Crystal, Space group, Functional, Result, experiment
BaSr2RuO6, P21/c, r2SCAN, m(Ru) 1.10 Bohr magnetons, -
Ba3Al2PuO8, P-3m1, r2SCAN+U, m(Pu) 3.55 Bohr magnetons, -
GdYV2O8, I-4m2, r2SCAN, m(Gd) 6.87 Bohr magnetons, -
AcFePH, "P4/nmm, no. 129", r2SCAN, m(Fe) 2.89 Bohr magnetons; m(P) 0.05 Bohr magnetons, -
Y2MnCo3, P63/mmc, r2SCAN, m(Y) -0.36 Bohr magnetons; m(Mn) 3.44 Bohr magnetons; m(Co) 1.77 Bohr magnetons, -
ZrCr3Ge2, "P63/mmc, no. 194", r2SCAN, m(Zr) -0.18 Bohr magnetons; m(Ge) -0.07 Bohr magnetons, -
Y6PdSi2, "P-62m, no. 189", r2SCAN, m(Pd) 0.07 Bohr magnetons; m(Si) -0.06 Bohr magnetons, -
U2AsN2, "P-3m1, no. 164", r2SCAN, m(U) 1.31 Bohr magnetons; m(As) -0.15 Bohr magnetons; m(N) -0.12 Bohr magnetons, "ordered moment = 1.6 μB (for U, 4 K, neutron diffraction)"